Simulation summary

Formula; Symmetry; System; observed; Method; Remark; Result
monoclinic ordered Hf0.6Zr0.4N; C2/m; C_N center (next to 6 Hf), 1 in every 15 substituted; -; PBE; -; DOS within ~0.4 eV of E_F 0.299 states/eV per atom
HfO2; P42/nmc; (100) surface, 3.6 Å film; bulk HfO2 (monoclinic, P21/c): smallest direct gap 5.61 eV (powder, 300 K, diffuse reflectance); PBEsol; -; calculated minimum vertical band gap 3.911 eV
trigonal ordered Cd0.125Hg0.125Zn0.75S; P3m1; -; -; PBEsol; -; "lattice parameter a 3.857 Å; lattice parameter c 25.59 Å"
rhombohedral Co2Ni3Cu2; R3m; (11-20) facet, thickness t = 3.7 Å; -; PBE; -; vacuum work function 4.46 eV
trigonal ordered Sc0.5Al0.5N; P3m1; -; -; TPSS; -; "calculated widest DOS gap near the Fermi level E_F 3.396 eV; calculated occupied-unoccupied gap 3.396 eV"
tetragonal WRuN; P4/nmm; (100) facet, thickness t = 7.0 Å; -; r²SCAN+rVV10; -; vacuum work function 4.66 eV
δ-AuSn; P63/mmc; neutral Sn-on-Au antisite, 32-atom cell, Sn-rich; -; r2SCAN; doubtful: it includes the strain energy of another functional's geometry; formation enthalpy 1.10 eV
monoclinic In4AlGaPAs5; Cm; -; -; PBEsol; -; formation energy per atom -0.24 eV/atom
Ga3PAs2; Imm2; (100) surface, 4.0 Å film; -; PBE; -; CBM depth below vacuum 3.67 eV
hexagonal MoSiC2; P6_3mc; P_C center (3-fold site), x_P = 25%; -; PBE; -; DOS within ~0.4 eV of E_F 0.515 states/eV per atom
CaCu2Si2; I4/mmm; -; -; PBE; -; calculated band gap 0.00 eV
rhombohedral PbSiCTe; R3m; 2D sheet, 1L; -; rVV10; -; cleaving energy 0.27 J m⁻²
SnPtSe2S2; -; 2D sheet; -; PBEsol; -; "lattice parameter a 3.665 Å; b 6.321 Å; average distance from each atom to its closest neighbor 2.463 Å; height difference Δz between the highest and lowest atoms 3.105 Å; mean interatomic distance between sulfur and its 3 nearest neighbouring atoms 2.452 Å; mean interatomic distance between selenium and its 3 nearest neighbouring atoms 2.623 Å"
cubic ordered Zn0.75Cd0.25Se; P-43m; Mg_Cd center, 1 in every 4 substituted; -; PBE; -; substitution energy E_sub -1.28 eV
tetragonal NbBi; I4_1md; (110) facet, thickness t = 5.5 Å; -; HSE06; -; vacuum work function 4.40 eV
CdHgBr4; C2/m; sheet, 1 layer; -; HSE06@PBE; -; calculated band gap 3.31 eV
tetragonal BiAsF10; P4/m; -; -; PBE+D3; -; bulk modulus 22 GPa
2H-SiC; -; -; band gap 3.2 eV (2H); SCAN; -; calculated band gap 2.65 eV
orthorhombic HfSiSe; Pmmn; Se_Hf× center, 24-atom supercell at -1% (100) epitaxial strain; -; PBEsol; -; "average outward displacement of the defect's nearest neighbors 0.076 Å; largest displacement magnitude among host-lattice atoms 0.174 Å"
ferroelectric LiNbO3; R3c; (11-20) facet, thickness t = 7.8 Å; -; HSE06@PBE; -; ionization energy 8.36 eV
LaIn2ScO6; R3; -; -; PBEsol; doubtful; directional harmonic mean hole mass ⟨1/m_h*⟩⁻¹ 2.422 m_e
monoclinic ordered Mg0.25Cd0.25Zn0.5S; Cm; (010) facet, thickness t = 5.9 Å; -; HSE06; -; CBM depth below vacuum 3.16 eV
orthorhombic TaW; Cmmm; (010) facet, thickness t = 11.5 Å; -; PBE; -; E_surf 2.72 J m⁻²
orthorhombic YScInN3; Imm2; C_N center (next to 1 In, 4 Sc and 1 Y), biaxial ε_∥ = -1% on (100), 16.7% C; -; SCAN; doubtful: the moment doesn't fit the electron count, so bands are partly filled on this k-mesh; "calculated widest DOS gap near the Fermi level E_F 0.255 eV; calculated occupied-unoccupied gap 0.000 eV"